DFT results

Task: estimate the r2SCAN+SOC result for ZrCo4In in F-43m.
Answer: Zr orbital moment for magnetization along the a axis -0.014 μB, Co orbital moment for magnetization along the a axis 0.089 μB and In orbital moment for magnetization along the a axis -0.002 μB

Q: What does r2SCAN+rVV10 give for FrCaBr3 in Pm-3m?
A: The computed energy band gap is 4.99 eV.

Q: What does r2SCAN give for calcite-type cadmium carbonate?
A: The basal-plane hole effective mass is 1.5 m_0 and the mh* along c is 3.4 m_0.

Task: estimate the r2SCAN result for MgPt6Al5 in C2/m.
Answer: imaginary part of the dielectric constant due to interband transitions at 3 eV 9.0 and imaginary part of the dielectric constant due to interband transitions at 5 eV 6.3

Task: estimate the r2SCAN result for FeNi2AuN in P4/mmm.
Answer: absorptive part ε2 of the interband dielectric function averaged from 800 to 2500 nm 30

Task: estimate the r2SCAN result for Ho2Fe17C3 in R-3m (remark: 4f levels left out).
Answer: computed energy band gap 0.00 eV

Task: estimate the r2SCAN+U result for Np2CmO6 in C2.
Answer: Np 6d orbital occupancy per atom 1.4, centroid of the occupied Np 6d PDOS (E_VBM = 0) -4.52 eV, Np 5f orbital occupancy per atom 3.6, centroid of the occupied Np 5f PDOS (E_VBM = 0) -1.62 eV, number of electrons in occupied 6d states per curium atom 1.1 and centre of the filled Cm 6d band with respect to the valence band maximum -3.92 eV

Q: What does r2SCAN+rVV10 give for Ba3InP3 in Cmce?
A: The Ba 5p orbital occupancy per atom is 6.0, the centroid of the occupied Ba 5p PDOS (E_VBM = 0) is -12.99 eV, the In 5s orbital occupancy per atom is 1.1, the centroid of the occupied In 5s PDOS (E_VBM = 0) is -6.06 eV, the In 5p orbital occupancy per atom is 2.0 and the P 3p orbital occupancy per atom is 4.6.

Q: What does r2SCAN give for LaNiPO in P4/nmm (remark: metallic, and in good metals electrons carry most of the heat)?
A: The B/G is 2.07, the longitudinal elastic wave velocity (vl) is 5.26 km s⁻¹, the transverse elastic wave velocity vt is 2.85 km s⁻¹, the average sound velocity is 3.18 km s⁻¹, the Debye temperature θD is 371 K and the minimum lattice thermal conductivity κ_min is 0.94 W/m-K.
Experiment gives it a Debye temperature of 300 K (polycrystal, calorimetric, T^3 term of heat capacity below 10 K).

Task: estimate the r2SCAN result for CaZrNi2As2 in P6_3/mmc.
Answer: Zr 4d orbital occupancy per atom 3.1, DOS-weighted average of E − EF over occupied Zr 4d states -2.77 eV, Ni 3d orbital occupancy per atom 9.0, DOS-weighted average of E − EF over occupied Ni 3d states -1.90 eV, As 4s orbital occupancy per atom 1.6 and DOS-weighted average of E − EF over occupied As 4s states -11.80 eV

Q: What does r2SCAN give for ZrSi2O6 in C2/c?
A: The ⟨V_Bader⟩(Zr) is 10.4 Å3, the ⟨V_Bader⟩(Si) is 2.7 Å3 and the ⟨V_Bader⟩(O) is 16.3 Å3.

Task: estimate the r2SCAN+rVV10 result for TlCaInCl6 in P-31c.
Answer: distance between the nearest indium and chlorine atoms 2.53 Å, distance between the nearest calcium and chlorine atoms 2.73 Å and distance between the nearest thallium and chlorine atoms 3.15 Å

Q: What does r2SCAN give for Sc6Ga2ON in Fm-3m?
A: The shear modulus G is 86.1 GPa, the tensile modulus is 207 GPa, the Poisson's ratio is 0.20, the ρ is 4.42 g/cm^3, the inverse volume compressibility is 115 GPa and the universal anisotropy index A^U is 0.02.

Task: estimate the r2SCAN+rVV10 result for Pb2PdCl6 in P2_1/c.
Answer: K0 32 GPa

Q: What does r2SCAN+U give for RbPuSnI6 in P312?
A: The energy above the convex hull is 10 meV atom⁻¹ and the ρ is 4.45 g/cm^3.

Q: What does r2SCAN give for TiTaNb2C4 in P2/m?
A: The density of states at the Fermi level is 0.34 per eV per atom.